Computed values

TlHgCl3 [Pnma], (010) surface, 6.4 Å film; HISS; calculated lowest direct band-gap energy E_dir 4.674 eV; vs lab value: bulk TlHgCl3 (Pnma): band gap = 2.74 eV (single crystal, 292 K, optical absorption edge)